Simulation summary

Calculations on Cs2SnICl5 (space group I4mm) (+3% biaxial strain in the (100) plane) with HSE06@PBE yield a calculated direct band gap of 2.757 eV.

With HSE06@PBE, we obtain for Ca2H3AsO6 (space group #189) a calculated direct band gap of 2.896 eV.

As measured, BaSnO3 (cubic perovskite, Pm-3m) has a smallest direct gap of 3.1 eV (single crystal, optical transmission). Calculations on the barium tin oxide BaSnO3 (space group #155) with PBEsol yield a calculated direct band gap of 1.283 eV.

Calculations on a sheet of ZrPI (+2% biaxial strain in its plane) with HSE06@PBE yield a calculated direct band gap of 2.840 eV.

Experiment gives NaInO2 (rhombohedral delafossite, R-3m) at ambient pressure a band gap of 3.9 eV (powder, diffuse reflectance spectroscopy). With HSE06@PBE, we obtain for NaInO2 (space group R-3m) (at 10 GPa) a calculated direct band gap of 3.854 eV.

With PBE, we obtain for the calcium zinc fluoride Ca2ZnF6 (space group #71) a calculated direct band gap of 5.433 eV.

Calculations on K3ClI2 (space group #164) (+2.4% biaxial strain in the (11-20) plane, other dimensions held) with PBE0 yield a calculated direct band gap of 5.342 eV.

Calculations on hexagonal Y2O2S (space group P-3m1) with PBE yield a calculated direct band gap of 3.352 eV.

In the lab, GaAl2N3 (alloy, P63mc) shows a band gap of 4.87 eV (film, optical transmittance and reflectance). Calculations on GaAl2N3 (space group P3m1) with HSE06 yield a calculated direct band gap of 4.327 eV.

With GW (G₀W₀@PBE), we obtain for the silver lithium chloride AgLiCl2 (space group #166) a calculated direct band gap of 4.885 eV.

Measurements on AlN (F-43m) find a smallest direct gap of 5.93 eV (film, spectroscopic ellipsometry). With PBEsol, we obtain for B1 AlN (-3% biaxial strain in the (001) plane) a calculated direct band gap of 6.002 eV.

Calculations on tetragonal GeS2 (space group #122) (-1.5% biaxial strain in the (110) plane) with PBE0@PBE yield a calculated direct band gap of 4.407 eV.